Computed values

| compound | symmetry | case | functional | remark | result | experiment |
|---|---|---|---|---|---|---|
| RuWO₅ | I4mm, No. 107 | +1.5% shear strain between [100] and [001] | PBE | - | density of states within about 0.2 eV of the Fermi energy 0.718 states/eV per atom; maximum spin magnetic moment on a single atom 0.004 Bohr magnetons | - |
| FePtPdNi | Pmmm, No. 47 | -2.4% biaxial strain in the (001) plane | PBE | - | density of states within about 0.2 eV of the Fermi energy 0.850 states/eV per atom; average Fermi velocity 3.014 10⁵ m/s; near-EF spin polarization -60.70 %; maximum spin magnetic moment on a single atom 3.146 Bohr magnetons; E(ε) − E(0) 14.10 meV/atom; average in-plane stress (tensile positive) -7.075 GPa | - |
| TiSe2 | - | sheet | revPBE | - | density of states within about 0.2 eV of the Fermi energy 0.232 states/eV per atom | - |
| CrGa₄ | Immm, No. 71 | on the lattice of MoGa4 | WC | - | density of states within about 0.2 eV of the Fermi energy 0.568 states/eV per atom; near-EF spin polarization 10.65 %; maximum spin magnetic moment on a single atom 3.297 Bohr magnetons | - |
| Au2In3Sn | R3m | +1.5% uniaxial strain along [1-100], other dimensions held | PBEsol | - | density of states within about 0.2 eV of the Fermi energy 0.360 states/eV per atom; E(ε) − E(0) 1.595 meV/atom; σ_uniaxial (tensile > 0) 1.381 GPa | - |
| SnGeSi | P3m1, No. 156 | -2.4% uniaxial strain along [0001] | r2SCAN | - | density of states within about 0.2 eV of the Fermi energy 0.030 states/eV per atom; E(ε) − E(0) 6.297 meV/atom; σ_uniaxial (tensile > 0) -3.172 GPa | - |
| rutile-type tungsten dioxide | - | - | LAK | - | density of states within about 0.2 eV of the Fermi energy 0.240 states/eV per atom | - |
| Hg3S2Te | I4/mmm | - | PBE | - | density of states within about 0.2 eV of the Fermi energy 0.446 states/eV per atom | - |
| GeTaCSn | P3m1, No. 156 | - | PBEsol | - | density of states within about 0.2 eV of the Fermi energy 0.640 states/eV per atom | - |
| NiSi2 | Fm-3m | -1% uniaxial strain along [001] | PBEsol | - | density of states within about 0.2 eV of the Fermi energy 0.296 states/eV per atom; average Fermi velocity 6.548 10⁵ m/s; E(ε) − E(0) 0.236 meV/atom; σ_uniaxial (tensile > 0) -0.816 GPa | - |
| fcc copper | - | - | PBEsol | - | density of states within about 0.2 eV of the Fermi energy 0.298 states/eV per atom; average Fermi velocity 10.94 10⁵ m/s; G_Hill 58.66 GPa; VRH Young's modulus 157.5 GPa; elastic tensor component C11 206.1 GPa; elastic tensor component C12 146.4 GPa | shear modulus = 46 GPa (99.90% pure), Young's modulus = 123 GPa (approximate value), C11 = 168 GPa (fcc, single crystal), C12 = 121.4 GPa (single crystal, 300 K) |
| Pt₃Ge | C2/m, No. 12 | at 12 GPa | PBEsol | doubtful | density of states within about 0.2 eV of the Fermi energy 0.225 states/eV per atom | - |
| omega-phase titanium | - | - | PBE | - | density of states within about 0.2 eV of the Fermi energy 0.996 states/eV per atom | - |
| Tc₂Al | I4/mmm, No. 139 | - | RPBE | - | density of states within about 0.2 eV of the Fermi energy 0.542 states/eV per atom; average Fermi velocity 4.347 10⁵ m/s | - |
| LiInOTe | Pmm2, No. 25 | +1.6% biaxial strain in the (001) plane | LDA | - | density of states within about 0.2 eV of the Fermi energy 0.230 states/eV per atom; average Fermi velocity 4.256 10⁵ m/s | - |
| ThNi₂ | P6/mmm, No. 191 | - | PBEsol | - | density of states within about 0.2 eV of the Fermi energy 1.095 states/eV per atom; average Fermi velocity 2.944 10⁵ m/s | - |